Simulation summary

formula	symmetry	system	expt.	method	result
YSc2InN4	P4/mmm	-	-	HSE06	computed lowest direct band-gap energy E_dir 1.419 eV
CF5NS2	P-1	at 1 GPa	-	rVV10	computed lowest direct band-gap energy E_dir 2.563 eV
Sr6SiGeO2	Imm2	at 1 GPa	-	revPBE0	computed lowest direct band-gap energy E_dir 1.262 eV
B3N2P	I-4m2	-	-	r2SCAN	computed lowest direct band-gap energy E_dir 1.983 eV
monoclinic Zn7Se4S2Te	#8	applied [001]–[010] shear of +1.8%	-	HSE06	computed lowest direct band-gap energy E_dir 1.861 eV; strain energy per atom 0.934 meV atom⁻¹; stress in shear 0.725 GPa
InAlP2	R3m	+2% biaxial strain in the (11-20) plane	In0.5Al0.5P (zincblende random alloy, F-43m): smallest direct gap = 2.6 eV (film, low-temperature optical absorption)	M11	computed lowest direct band-gap energy E_dir 6.644 eV
rhombohedral LiLu2NbO6	#146	fixed LiSc2NbO6 cell	-	HSE06	computed lowest direct band-gap energy E_dir 5.559 eV
CaAl2Se4	I422	-	-	HSE06	computed lowest direct band-gap energy E_dir 3.840 eV
Na2GaI3	Immm	-	-	r2SCAN	computed lowest direct band-gap energy E_dir 2.934 eV
NaLaHfO4	P4/nmm	-	-	r2SCAN	computed lowest direct band-gap energy E_dir 3.872 eV
kesterite Ag2ZnSnTe4	-	biaxial ε∥ = +2.25%, (001) plane	-	GW (G0W0@HSE06)	computed lowest direct band-gap energy E_dir 0.928 eV
orthorhombic YScInN3	#44	biaxial ε∥ = -0.5%, (001) plane	-	HSE06	computed lowest direct band-gap energy E_dir 2.696 eV